Formula & Symmetry & Case & observed & Method & Result \\
\hline
anatase-type SnO2 & I41/amd & -3% uniaxial strain along [110], other dimensions held & SnO2 (P42/mnm): band gap = 3.5 eV (n-type electrode) & HSE06@PBE & calculated lowest direct band-gap energy E$_{dir}$ 3.919 eV \\
NbN & Fm-3m & - & volume = 10.52 Å³/atom (diffraction) & PBE & cell volume per atom 11 Å³/atom \\
Ge1 O6 Pb1 Zn2 & R3, No. 146 & - & - & PBEsol & calculated band gap E$_{g}$ 0.2 eV \\
Mn$_{2}$CoPdGe$_{2}$ (manganese cobalt palladium germanide) & P-6m2, No. 187 & - & - & PBEsol & ΔE$_{f}$ -0.2 eV/atom \\